{"compound": "Ga3Al2N5", "space_group": "I-4m2", "system": "+1% uniaxial strain parallel to [100]", "method": "PBE", "strain-induced change in total energy [meV atom⁻¹]": 0.863, "σ (uniaxial, tension positive) [GPa]": 2.664}
{"compound": "SnSi4Ge5", "space_group": "Imm2", "system": "shear strain of +3% between the [001] and [100] directions", "method": "vdW-DF-cx", "remark": "doubtful: the gap is so narrow that the bands may be crossed or inverted", "theoretical energy band gap [eV]": 0.14}
{"compound": "Ruddlesden-Popper Sr2HfO4", "space_group": "I4/mmm", "method": "PBEsol", "ρ_calc [g cm⁻³]": 6.646, "average nearest-neighbor distance ⟨d_NN⟩ [angstrom]": 2.144, "lattice parameter a [angstrom]": 4.065, "cell length c [angstrom]": 12.63, "mean Hf-site bond distance (CN = 6) [angstrom]": 2.049}
{"compound": "ZrWN2", "space_group": "P-3m1", "method": "SevenNet-l3i5 (machine-learned potential)", "bulk modulus [GPa]": 326}
{"compound": "GaAs", "method": "PBE+D4", "Poisson's ratio from the Hill-averaged bulk and shear moduli": 0.245, "theoretical Vickers hardness (H_v, empirical model) [GPa]": 6.471, "isotropic aggregate V_P [km s⁻¹]": 4.901, "speed of sound (shear waves, polycrystal) [km s⁻¹]": 2.847, "elastic-constant Debye temperature T_D [K]": 332.1, "experiment": "Poisson's ratio 0.24, Knoop hardness 7.35 GPa (Knoop microindentation), longitudinal speed of sound 5.24 km/s, transverse speed of sound 3.35 km/s (300 K), Debye temperature 363 K (single crystal, 300 K, calorimetric)"}
{"compound": "Al2TaRu3", "space_group": "P4/mmm", "method": "PBEsol", "average DOS within approximately ±0.2 eV of the Fermi level [states/eV per atom]": 0.369}
{"compound": "BeCd3Se2Te2", "space_group": "P3m1", "method": "PBE", "softest optical mode frequency at q = 0 (negative if unstable) [cm⁻¹]": 21.68}
{"compound": "InGaAsP", "space_group": "Cm", "method": "PBE", "E_f [eV atom⁻¹]": -0.28}
{"compound": "In2Ga3AlSb6", "space_group": "P3m1", "method": "r²SCANh", "theoretical E_g (direct) [eV]": 0.431}
{"compound": "LiScS2", "space_group": "P-6m2", "method": "PBE0", "theoretical energy band gap [eV]": 2.61}
{"compound": "Ag9InSn2", "space_group": "P-6m2", "system": "-1.2% biaxial strain parallel to (11-20)", "method": "PET-OMat-S (machine-learned potential)", "V/N [Å3/atom]": 19.7}
{"compound": "LaZn", "space_group": "Pm-3m", "method": "r2SCAN", "average DOS within approximately ±0.2 eV of the Fermi level [states/eV per atom]": 0.985, "Fermi-surface average of v_F [10⁵ m/s]": 4.037}
{"compound": "cotunnite-type SrH2", "method": "PBE", "V/N [Å3/atom]": 15.0, "experiment": "volume 14.93 Å³/atom (293 K, diffraction)"}
{"compound": "GeSiO4", "space_group": "Cmmm", "system": "+2% uniaxial strain parallel to [100]", "method": "PET-OMat-S+D3(BJ) (machine-learned potential)", "strain-induced change in total energy [meV atom⁻¹]": 4.809, "σ (uniaxial, tension positive) [GPa]": 8.541}
{"compound": "Ni8CO", "space_group": "P4/mmm", "system": "+1% uniaxial strain parallel to [001]", "method": "PBEsol", "V/N [Å3/atom]": 10.2}
{"compound": "Mg3ZnO4", "space_group": "Pm-3m", "method": "PBEsol", "V/N [Å3/atom]": 9.5}
{"compound": "WMoTe4", "system": "two-dimensional structure", "method": "PBE", "remark": "without LO-TO splitting", "highest-frequency Γ mode without LO–TO splitting [cm⁻¹]": 276}
{"compound": "Cd2PCl", "space_group": "R3m", "method": "PBE+D3(BJ)", "elastic stiffness coefficient c44 [GPa]": 4.58}
{"compound": "Ba3SnTi2O9", "space_group": "Amm2", "method": "r2SCAN", "theoretical E_g (direct) [eV]": 3.228}
{"compound": "hexagonal-diamond Ge", "space_group": "P63/mmc", "system": "+1.2% biaxial strain parallel to (0001)", "method": "SevenNet-l3i5 (machine-learned potential)", "remark": "without LO-TO splitting", "highest-frequency Γ mode without LO–TO splitting [cm⁻¹]": 217, "experiment": "unstrained Ge (4-layer polytype, P63/mmc): highest zone-centre phonon 299 cm⁻¹ (powder, Raman)"}
{"compound": "Ca2InVO6", "space_group": "P4/mmm", "method": "PET-OMAD-S (machine-learned potential)", "remark": "without LO-TO splitting", "highest-frequency Γ mode without LO–TO splitting [cm⁻¹]": 869}
{"compound": "FePd", "space_group": "R-3m", "method": "PET-OMat-S (machine-learned potential)", "elastic-constant Debye temperature T_D [K]": 351.1}
{"compound": "gray As", "method": "PBE+D3(BJ)", "lattice parameter a [angstrom]": 3.790, "cell length c [angstrom]": 10.08, "ρ_calc [g cm⁻³]": 5.953, "average nearest-neighbor distance ⟨d_NN⟩ [angstrom]": 2.538, "minimum first-shell distance around As [angstrom]": 2.538, "largest As–ligand distance in the first coordination shell [angstrom]": 2.538, "experiment": "a = 3.76, c = 10.555 Å (powder, 298 K), density 5.7 g/cm³ (trigonal, native mineral)"}
{"compound": "BaSrNb2O6", "space_group": "P4/mmm", "method": "MACE-MPA-0 (machine-learned potential)", "remark": "without LO-TO splitting", "highest-frequency Γ mode without LO–TO splitting [cm⁻¹]": 576}
{"compound": "Nb3MoRu4", "space_group": "Pmmm", "method": "r2SCAN", "E_f [eV atom⁻¹]": -0.12}
{"compound": "TiSi5N8", "space_group": "Pm", "method": "LDA", "remark": "doubtful: it includes the strain energy of another functional's geometry", "E_f [eV atom⁻¹]": -1.38}
{"compound": "ScGaAl2O6", "space_group": "Cm", "system": "lattice fixed to that of LuGaAl2O6", "method": "PBEsol", "remark": "doubtful", "hole effective mass m_h* harmonically averaged over directions [mₑ]": 3.574}
{"compound": "ZrSe2", "system": "two-dimensional structure, uniaxially strained in-plane by +3%, normal to a shortest lattice vector", "method": "r2SCAN", "ionization energy [eV]": 5.86}
{"compound": "La6Fe6As12P5", "space_group": "Fmm2", "method": "PBE", "V/N [Å3/atom]": 20.3}
{"compound": "BaCaHf2O6", "space_group": "I-42m", "method": "HSE06@PBE", "theoretical energy band gap [eV]": 5.90}
{"compound": "CoFe", "space_group": "R-3m", "method": "r2SCAN", "net magnetic moment μ [μ_B/atom]": 2.25, "experiment": "CoFe (CuZn type, Pm-3m): saturation moment per atom 2.35 μB (0 K, ordered state)"}
{"compound": "Ge3SiO8", "space_group": "P2", "system": "uniaxial [100] strain of +4.5%, laterally clamped", "method": "rigid-ion Morse (force field)", "strain-induced change in total energy [meV atom⁻¹]": 24.62, "σ (uniaxial, tension positive) [GPa]": 18.53}